orthorhombic CuMnCo2Sc2Ge4 (C222, orthorhombic) by r2SCAN → calculated density 6.602 g cm⁻³, mean nearest-neighbour distance 2.499 Å, lattice parameter a 5.450 Å, lattice parameter b 10.44 Å, c-axis lattice parameter 5.451 Å, Cu-site bond length averaged over the 4 nearest neighbours 2.376 Å
triclinic C2F6O3 (P-1, triclinic) by PET-OMat-S+D3(BJ) (machine-learned potential) → volume 13.1 Å3/atom [expt.: volume = 12.73 Å³/atom (diffraction)]
trigonal RhSrKF6 (P312, trigonal), +1.5% (11-20) biaxial strain by LDA → volume 15.7 Å3/atom
monoclinic MoTeS4 (P2/m, monoclinic), +1% (100) biaxial strain by optB88-vdW → calculated bandgap energy 0.00 eV
tetragonal SnHf2Sb3 (P-4m2, tetragonal), +0.75% (100) biaxial strain by HSE06 → volume 23.8 Å3/atom
Ga2Se2S (Cm), -3% biaxial strain in the (100) plane by r2SCAN+D3(BJ) → energy relative to the unstrained structure 20.46 meV per atom, average in-plane stress (tensile positive) -5.062 GPa
monoclinic WMgO4 (P21/c, monoclinic) by HSE06 → W-site bond length averaged over the 4 nearest neighbours 1.765 Å
Al4GaN5 (Immm), -2.4% biaxial strain in the (001) plane by r2SCAN (remark: without LO-TO splitting) → top zone-centre optical mode 822 cm⁻¹
orthorhombic ZrSSe (Pnma, orthorhombic) by GFN1-xTB (tight binding) (remark: doubtful: it relaxed to a cell whose proportions differ from the given one's by over 8%) → calculated bandgap energy 0.55 eV [expt.: ZrSSe (P-3m1): band gap = 1.46 eV (single crystal, n-type, approximate)]
rhombohedral Si3C (R-3m, rhombohedral) by PET-OMat-S (machine-learned potential) (remark: without LO-TO splitting) → top zone-centre optical mode 779 cm⁻¹
triclinic W8MoTa (P-1, triclinic) by PET-MAD-S 1.6 (machine-learned potential) (remark: without LO-TO splitting) → top zone-centre optical mode 224 cm⁻¹
tetragonal GaMg2AgO4 (I-42m, tetragonal), sheared by +1.12% between the [001] and [100] axes by r2SCAN → lowest optical phonon frequency at Γ (imaginary shown as negative) 88.48 cm⁻¹
orthorhombic Al4Au4Zr3Hf (Imm2, orthorhombic) by MACE-MPA-0 (machine-learned potential) → ΔEf -0.59 eV atom⁻¹
monoclinic HgMnSr2O2Se2 (Cm, monoclinic) by HSE06 → calculated bandgap energy 1.92 eV
Ta3C2 (R-3m) by LDA (VWN) → N(E) within ~0.2 eV of EF 0.302 states/eV per atom
orthorhombic Ag2GeTe2S (Cmc21, orthorhombic) by LDA → calculated bandgap energy 0.00 eV
SnS3 (P4/mmm) by LAK → volume 21.8 Å3/atom
tetragonal Hg4ZnS4Te (I-4, tetragonal) by mBEEF → ΔEf -0.30 eV atom⁻¹
triclinic YPSe4 (P-1, triclinic) by HSE06+D3 → calculated minimum vertical band gap 2.281 eV
cubic NiInSb (F-43m, cubic) by PBEsol+DMFT → largest paramagnetic-state d-shell local moment at long times 0.039 μ_B, largest instantaneous d-shell magnetic moment 0.953 μ_B, quasi-particle mass in units of the bare band mass 1.165
monoclinic Hg2Cd2SeS2Te (Pm, monoclinic), under uniaxial strain of +1% in the [010] direction by r2SCAN → first-shell Te bond distance (max.) 2.842 Å, average transverse strain -0.367 %
hexagonal BaRbP (P63/mmc, hexagonal) by LAK → ΔEf -0.81 eV atom⁻¹
Cu2In (C2/c) by CHGNet 0.3.0 (machine-learned potential) → lowest optical phonon frequency at Γ (imaginary shown as negative) 31.68 cm⁻¹
monoclinic Na2S5 (C2/m, monoclinic) by PBEsol (remark: doubtful: two programs disagree under PBEsol) → electron effective mass 0.68 m_e
MgSiO3 post-perovskite (Cmcm, orthorhombic), under uniaxial strain of -2% in the [010] direction by HSE06 → calculated minimum vertical band gap 7.187 eV [expt.: unstrained MgSiO3 (enstatite, Pbca): band gap = 8.8 eV (300 K, normal-incidence specular reflectance)]
tetragonal KHI2 (I4/mcm, tetragonal) by HSE06 → B0 9 GPa
tetragonal Sn2ZnLu (P4/nmm, tetragonal) by SevenNet-0 (machine-learned potential) → ΔEf -0.40 eV atom⁻¹
trigonal Nb4S3Se5 (P3m1, trigonal), under uniaxial strain of +2.4% in the [1-100] direction by r2SCAN+D3(BJ) → lowest optical phonon frequency at Γ (imaginary shown as negative) 10.93 cm⁻¹
triclinic InCdTlI5Br (P1, triclinic) by PBEsol → B0 16 GPa
Al4SbAsBi2 (I-4) by r2SCAN → calculated density 5.187 g cm⁻³, mean nearest-neighbour distance 2.579 Å, lattice parameter a 6.146 Å, c-axis lattice parameter 12.25 Å, Al-site bond length averaged over the 4 nearest neighbours 2.662 Å
cubic PtCu4Hf (F-43m, cubic) by SevenNet-l3i5 (machine-learned potential) → modulus of rigidity (Hill average) 40.52 GPa, Young's modulus (Voigt–Reuss–Hill average) 111.9 GPa, stiffness matrix element C11 203.6 GPa, stiffness matrix element C12 132.3 GPa, stiffness matrix element C44 44.13 GPa, Voigt-Reuss-Hill Poisson ratio ν_VRH 0.381
BaZrF6 (Cmme) by SevenNet-l3i5+D3(BJ) (machine-learned potential) (remark: without LO-TO splitting) → top zone-centre optical mode 547 cm⁻¹